First-principles data

Task: estimate the PBEsol result for Mg2Cd (Fm-3m) (remark: without LO-TO splitting).
Answer: top optical phonon 197 cm-1

Task: estimate the MEAM (force field) result for NiCu2 (I4/mmm) (-0.8% biaxial strain in the (001) plane) (remark: without LO-TO splitting).
Answer: top optical phonon 243 cm-1

Q: What does PET-OMat-S (machine-learned potential) give for zinc blende MnN (+2% (110) biaxial strain, out-of-plane dimension fixed) (remark: without LO-TO splitting)?
A: The top optical phonon is 531 cm-1.

Q: What does PET-OMat-S+D3(BJ) (machine-learned potential) give for Sn2PtS5Se (P3m1) (remark: without LO-TO splitting)?
A: The top optical phonon is 343 cm-1.

Q: What does PET-MAD-S 1.6 (machine-learned potential) give for Y2PF3 (Cmmm) (remark: without LO-TO splitting)?
A: The top optical phonon is 506 cm-1.

Task: estimate the SevenNet-l3i5 (machine-learned potential) result for BiYO2Te (I4mm) (remark: without LO-TO splitting).
Answer: top optical phonon 419 cm-1

Task: estimate the PBE result for AgCuCl2 (P3m1) (pressurized to 4 GPa) (remark: without LO-TO splitting).
Answer: top optical phonon 290 cm-1

Q: What does PET-OMat-S (machine-learned potential) give for HfGeO4 (I-4m2) (remark: without LO-TO splitting)?
A: The top optical phonon is 716 cm-1.

Task: estimate the rev-vdW-DF2 result for a 2D form of SnSSe (remark: without LO-TO splitting).
Answer: top optical phonon 311 cm-1

Q: What does PBEsol give for SnGe2SiO8 (P2/m) (biaxial ε_∥ = -1%, (001) plane) (remark: without LO-TO splitting)?
A: The top optical phonon is 852 cm-1.

Q: What does optB88-vdW give for alpha-SnO (+2.4% (001) biaxial strain, out-of-plane dimension fixed) (remark: doubtful: the pseudopotential, basis or grid may have caused an error; without LO-TO splitting)?
A: The top optical phonon is 396 cm-1.

Q: What does PET-OMAD-S (machine-learned potential) give for a sheet of ZrSnSe3Te (+3% biaxial strain in its plane) (remark: without LO-TO splitting)?
A: The top optical phonon is 232 cm-1.

Q: What does r2SCAN give for sylvanite AuAgTe4 (+1.5% strain applied along the [010] axis) (remark: without LO-TO splitting)?
A: The top optical phonon is 170 cm-1.
As measured, unstrained AuAgTe4 (P2/c) has a highest zone-centre phonon of 158 cm⁻¹ (300 K, polarized Raman).

Q: What does PBEsol give for InGa2P2As (P3m1) (at 6 GPa) (remark: without LO-TO splitting)?
A: The top optical phonon is 380 cm-1.

Task: estimate the PET-MAD-S 1.6 (machine-learned potential) result for NaYF4 (R-3m) (remark: without LO-TO splitting).
Answer: top optical phonon 456 cm-1

Q: What does PBE give for TiSn3S8 (R-3m) (same cell size and shape as HfSn3S8) (remark: without LO-TO splitting)?
A: The top optical phonon is 308 cm-1.

Q: What does PET-OMAD-S (machine-learned potential) give for InBN2 (P-6m2) (remark: without LO-TO splitting)?
A: The top optical phonon is 827 cm-1.

Q: What does PBEsol give for CuAu-ordered Ga2AsSb (biaxial ε_∥ = +3%, (001) plane) (remark: without LO-TO splitting)?
A: The top optical phonon is 235 cm-1.

Task: estimate the vdW-DF-cx result for diamond (C) (uniaxially strained by -3% along [001], zero transverse strain) (remark: without LO-TO splitting).
Answer: top optical phonon 1358 cm-1
When unstrained C (diamond, Fd-3m) is measured, the highest zone-centre phonon is 1332 cm⁻¹ (single crystal, T2g, Raman).

Q: What does PET-MAD-S 1.6 (machine-learned potential) give for Sc2CS (R3m) (same cell size and shape as In2CS) (remark: without LO-TO splitting)?
A: The top optical phonon is 644 cm-1.

Q: What does SevenNet-l3i5 (machine-learned potential) give for SrCeCuO4 (I4mm) (remark: without LO-TO splitting)?
A: The top optical phonon is 632 cm-1.

Task: estimate the PBEsol result for LiZrPt2 (Fm-3m) (pressurized to 2 GPa) (remark: without LO-TO splitting).
Answer: top optical phonon 385 cm-1

Q: What does PET-OMat-S (machine-learned potential) give for GaAlSb2 (R3m) (remark: without LO-TO splitting)?
A: The top optical phonon is 309 cm-1.

Q: What does PET-MAD-S 1.6 (machine-learned potential) give for WMoN2 (P-6m2) (remark: without LO-TO splitting)?
A: The top optical phonon is 496 cm-1.